DFT results

When NiPd (space group R-3m) (+1% (0001) biaxial strain) is calculated with MACE-MPA-0 (machine-learned potential), the strain energy is 2.619 meV/atom and the average in-plane stress (tensile positive) is 3.040 GPa.
When Ca2CoAg (space group P4/mmm) (-2% biaxial strain in the (001) plane) is calculated with revPBE, the Fermi-surface average of v_F is 2.437 10⁵ m/s and the maximum atom-resolved spin moment is 1.224 Bohr magnetons.
When GeBi2SeTe3 (space group Imm2) is calculated with r²SCAN+rVV10 (remark: doubtful: it includes the strain energy of another functional's geometry), the formation energy per atom is -0.10 eV atom⁻¹.
We ran PBE on BiAuSr (space group P6_3/mmc) (+1% (10-10) biaxial strain) and found that its c lattice constant is 8.987 Å, its mass density is 8.752 g cm⁻³, its mean distance to the closest neighbouring atom is 3.078 Å, its minimum distance from Bi to its nearest neighbors is 2.827 Å, its longest Bi–neighbour distance in the first coordination sphere is 2.835 Å and its relative change in the (10-10) interplanar spacing is -0.676 %. Experimentally, unstrained BiAuSr (P63/mmc) has a = 4.792, c = 8.674 Å (295 K, X-ray diffraction).